Simulation summary

MACE-MPA-0 (machine-learned potential) gives ZrSrO$_{3}$ (Imma) a volume of 14 Å³/atom. When ZrSrO3 (Pnma) is measured, the volume is 13.79 Å³/atom (diffraction).

DFT (PBEsol) predicts that hexagonal CrSi$_{2}$ has a volume of 12 Å³/atom. In experiments on it, the volume is 12.02 Å³/atom (diffraction).

SevenNet-l3i5 (machine-learned potential) predicts that ordered Mg$_{0.4}$Cd$_{0.2}$Zn$_{0.4}$O (Cm) (R3m ordering, 40% unlike pairs) has a volume of 13 Å³/atom.

DFT (PBE) gives Ni$_{5}$PtFe$_{6}$ (P4/mmm) a volume of 12 Å³/atom.

DFT-LDA predicts that TlInCo$_{4}$ (P$\bar{6}$m2) has a volume of 13 Å³/atom.

PBE+D3(BJ) gives ordered W$_{0.75}$Mo$_{0.25}$Se$_{2}$ (P$\bar{6}$m2) a volume of 20 Å³/atom.

rev-vdW-DF2 gives CdSiSe$_{2}$ (P$\bar{6}$m2) a volume of 26 Å³/atom.

DFT-LDA gives VRh3 (Pm-3m) a volume of 13 Å³/atom. In the lab, VRh3 (Pm-3m) shows a volume of 13.66 Å³/atom (diffraction).